DFT results

MgTe (#225), at a pressure of 1 GPa / hybrid DFT (HSE06) / calculated electronic band gap: 1.05 eV; vs measured: MgTe (F-43m) at ambient pressure: band gap 3.5 eV (quoted in the Experimental column of Table 1)
La2NBi (P4/nmm) / DFT (PBEsol) / heat of formation: -1.30 eV per atom
MgHgZnTe3 (#8) / DFT (r2SCAN) (remark: without LO-TO splitting) / maximum zone-center phonon frequency (no LO-TO splitting): 255 cm⁻¹
ZrSn2S4Se2 (#156), at a pressure of 4 GPa / r2SCAN+D3(BJ) / V/N: 21.7 Å³ per atom
Fe6Al3VSi2 (Cmmm) / hybrid DFT (HSE06) / longitudinal sound velocity vl (polycrystalline): 8.271 km/s / polycrystalline transverse sound velocity: 4.929 km/s / Debye temperature from elastic wave velocities: 735.1 K
ZrPt2Ag (#139) / HSEsol / average DOS within approximately ±0.2 eV of the Fermi level: 0.294 states/eV per atom / average Fermi velocity: 6.937 10⁵ m/s
Ca3BAsO3 (#194) / PET-OMAD-S+D3(BJ) (machine-learned potential) / elastic constant C44: 38.97 GPa / νH: 0.211 / longitudinal sound velocity vl (polycrystalline): 6.440 km/s / polycrystalline transverse sound velocity: 3.899 km/s / Debye temperature from elastic wave velocities: 509.9 K
Y4In3GaSe2 (#6), +1.6% uniaxial deformation along [010] / DFT (r2SCAN) / lowest zone-center optical phonon frequency (negative if imaginary): 57.62 cm⁻¹
wolframite-type MgWO4 (P2/c) / DFT (PBEsol) / calculated minimum vertical band gap: 3.465 eV; vs measured: band gap 4.06 eV (wolframite, direct, optical absorption)
2H-MoTe2 (P63/mmc) / r2SCAN+rVV10 / lowest zone-center optical phonon frequency (negative if imaginary): 23.61 cm⁻¹ / directionally averaged lattice thermal conductivity κL at 300 K: 18.73 W m-1 K-1 / lattice thermal conductivity perpendicular to the c axis at 300 K: 26.86 W m-1 K-1 / Tr(κL)/3 at 300 K with zero isotopic mass variance: 20.01 W m-1 K-1; vs measured: thermal conductivity 2.5 W/(m K) (single crystal, along c, 300 K, TDTR), thermal conductivity 19 W/(m K) (single crystal, in the basal plane, 300 K, beam-offset TDTR)
Hg3AsClI2 (#6) / SCAN+rVV10 / calculated electronic band gap: 0.43 eV
Cd2Ga2S5 (#164), in the Mg2Ga2S5 lattice / DFT (LDA) / calculated minimum vertical band gap: 0.443 eV